Within PET-OMat-S+D3(BJ) (machine-learned potential), SrZrO2Br2 in P4mm, tetragonal is found to have a volume of 20 Å³/atom.
Within LDA, rock salt HfC in Fm-3m, cubic is found to have a volume of 12 Å³/atom.
TiGe in P63/mmc, hexagonal (initial structure: P63/mmc) was studied in r2SCAN, where its volume equals 21 Å³/atom.
Within PBE+SOC, GaAs is found to have a volume of 24 Å³/atom. Measurements on it find a volume of 22.59 Å³/atom (diffraction).
Within MACE-MPA-0 (machine-learned potential), Ti3MoAl8 in Imm2, orthorhombic (under biaxial strain of +3% in the (001) plane) is found to have a volume of 16 Å³/atom.
Within PET-OMat-S (machine-learned potential), Ti4Co7Ge6 in Im-3m, cubic is found to have a volume of 13 Å³/atom.
ScAl3N4 in P3m1 was studied in PET-OMAD-S (machine-learned potential), where its volume equals 11 Å³/atom.
KFeCl4 in P21/c (no spin) was studied in PBEsol (remark: doubtful: it relaxed to a cell whose proportions differ from the given one's by over 8%), where its volume equals 26 Å³/atom. As measured, KFeCl4 (P21) has a volume of 29.37 Å³/atom (293 K, diffraction).
Within r2SCAN, SnSi2CGe2 in Imm2, orthorhombic is found to have a volume of 19 Å³/atom.
Within LDA, Zr6Al2CO in C2/m, monoclinic (under biaxial strain of +1.2% in the (001) plane) is found to have a volume of 17 Å³/atom.
K2AgVS4 in Fddd, orthorhombic was studied in PBEsol, where its volume equals 25 Å³/atom. In experiments on K2AgVS4 (Fddd), the volume is 26.18 Å³/atom (diffraction).
Within PET-OMat-S (machine-learned potential), VNbO4 in Cmmm, orthorhombic is found to have a volume of 12 Å³/atom.
GaVCGe in P3m1, trigonal (at a pressure of 4.5 GPa) was studied in PBEsol, where its volume equals 14 Å³/atom.
Mo2S3Se in P-3m1 (+1% biaxial strain in the (0001) plane) was studied in GFN1-xTB (tight binding) (remark: doubtful: it relaxed to a cell whose proportions differ from the given one's by over 8%), where its volume equals 19 Å³/atom.
Within PBEsol, BaPbTi2O6 in Pmm2 is found to have a volume of 13 Å³/atom.
Within PET-MAD-S 1.6+D3(BJ) (machine-learned potential), Ag2LiCl2Br in P3m1, trigonal is found to have a volume of 21 Å³/atom.
ZrS2 in P63mc, hexagonal was studied in LDA, where its volume equals 21 Å³/atom.
Within PET-OMat-S (machine-learned potential), stannite Cu2ZnGeSe4 in I-42m (at 4 GPa) is found to have a volume of 21 Å³/atom. Experimentally, Cu2ZnGeSe4 (I-42m) at ambient pressure has a volume of 21.73 Å³/atom (diffraction).
TiPtSi in Pnma, orthorhombic (under biaxial strain of -4.5% in the (001) plane) was studied in r2SCAN, where its volume equals 14 Å³/atom.
Within SevenNet-0 (machine-learned potential), In2GeSiO7 in Pm is found to have a volume of 13 Å³/atom.
Within PBEsol, InGaAl2N4 in P-42m, tetragonal is found to have a volume of 12 Å³/atom.
Within r2SCAN, Na2CO3 in C2/m (+2% biaxial strain in the (010) plane) is found to have a volume of 11 Å³/atom. Experiment gives unstrained Na2CO3 (C2/m) a volume of 11.39 Å³/atom (110 K, diffraction).
In6PAs2Sb3 in Cm (-1% biaxial strain in the (100) plane) was studied in MACE-MPA-0 (machine-learned potential), where its volume equals 26 Å³/atom.
Within PBE, MnPBr in Pca21, orthorhombic (spin-paired calculation) is found to have a volume of 17 Å³/atom.
Within PBE, CdHgSe2 in P-4m2, tetragonal (under biaxial strain of +1% in the (001) plane) is found to have a volume of 30 Å³/atom.
Within PET-OMAD-S+D3(BJ) (machine-learned potential), C3Si3N8 in P-6, hexagonal is found to have a volume of 8 Å³/atom.
tetragonal WB was studied in r2SCAN, where its volume equals 10 Å³/atom. In the lab, it shows a volume of 10.27 Å³/atom (diffraction).
Within PBE+U, TlMnGeO4 in Pnma, orthorhombic is found to have a volume of 14 Å³/atom.
Within PET-OMAD-S+D3(BJ) (machine-learned potential), GeSc2SeTe3 in Imm2 is found to have a volume of 25 Å³/atom.
Within SevenNet-l3i5 (machine-learned potential), NiSb3 in Im-3 is found to have a volume of 25 Å³/atom.
Within PET-OMat-S (machine-learned potential), MgZnO2 in P3m1, trigonal (under biaxial strain of +1% in the (0001) plane) is found to have a volume of 12 Å³/atom.
Within PET-OMat-S (machine-learned potential), Li2La2Si2Ge in Cmc21, orthorhombic is found to have a volume of 21 Å³/atom.